DFT results

r²SCAN gives Cu₈PtNi in P4/m ((001) biaxial strain, ε = +1.6%) a volume per atom of 11.9 Å³ per atom.

GGA-PBEsol gives Hg8SeTe7 in P-4m2 a volume per atom of 33.8 Å³ per atom.

HSE gives InAgAu₂Co in P3m1 a volume per atom of 19.3 Å³ per atom.

GGA-PBEsol gives AgAuCa₂ in P4/mmm a volume per atom of 23.3 Å³ per atom.

r²SCAN predicts that BeBaPH in P3m1 has a volume per atom of 17.4 Å³ per atom.

r²SCAN gives CuLaS₂ in P3m1 a volume per atom of 22.8 Å³ per atom. Measurements on CuLaS2 (P21/c) find a volume of 20.86 Å³/atom (diffraction).

rigid-ion Morse (force field) gives quicklime a volume per atom of 13.6 Å³ per atom. Experimentally, it has a volume of 13.97 Å³/atom (293 K, diffraction).

HSEsol+SOC predicts that CuPt₃ in P6₃/mmc has a volume per atom of 14.1 Å³ per atom.

HSE gives Ba4N2FI in R-3m a volume per atom of 27.2 Å³ per atom.

PET-MAD-S 1.6 (machine-learned potential) predicts that Sr2Au3Si in Pmm2 has a volume per atom of 25.2 Å³ per atom.

r²SCAN gives InCu₂O₄ in I4₁/a a volume per atom of 10.3 Å³ per atom.

r²SCAN gives rock-salt cadmium selenide (P = 2 GPa) a volume per atom of 22.4 Å³ per atom. Measurements on CdSe (P63mc) at ambient pressure find a volume of 28.05 Å³/atom (diffraction).

MACE-MPA-0 (machine-learned potential) gives CrB4 in Immm (-1.6% uniaxial strain along [100]) a volume per atom of 7.5 Å³ per atom. Experiment gives unstrained CrB4 (Immm) a volume of 7.48 Å³/atom (293 K, diffraction).

HSE gives AgSc₂Cd in P4/mmm a volume per atom of 21.1 Å³ per atom.

rev-vdW-DF2 predicts that PtPdBr₆ in R3̄ has a volume per atom of 25.4 Å³ per atom.

GGA-PBEsol predicts that Mg3BN3 in P63/mmc has a volume per atom of 12.4 Å³ per atom. In experiments on Mg3BN3 (P63/mmc), the volume is 12.46 Å³/atom (diffraction).

optPBE-vdW gives MgHgGe2As4 in I-4 a volume per atom of 26.4 Å³ per atom.

HSE06+D3(BJ) gives HfSSe in P3m1 (at 0.5 GPa) a volume per atom of 22.2 Å³ per atom.

optB86b-vdW predicts that CsNa2CuS2 in I4/mmm has a volume per atom of 27.6 Å³ per atom.

CAM-B3LYP gives Ba4SeTe3 in Cmmm a volume per atom of 43.0 Å³ per atom.

PET-OMat-S (machine-learned potential) gives sodium nickel oxide in P2₁/c a volume per atom of 10.2 Å³ per atom. When NaNiO2 (C2/m) is measured, the volume is 9.98 Å³/atom (diffraction).

GGA-PBEsol gives Sn₂PbTe₂Se in C2 a volume per atom of 30.2 Å³ per atom.

r²SCAN predicts that AuGaSr₂N in P4/mmm has a volume per atom of 22.5 Å³ per atom.

BEEF-vdW gives BeCs₄As₂ in R3̄m a volume per atom of 46.0 Å³ per atom.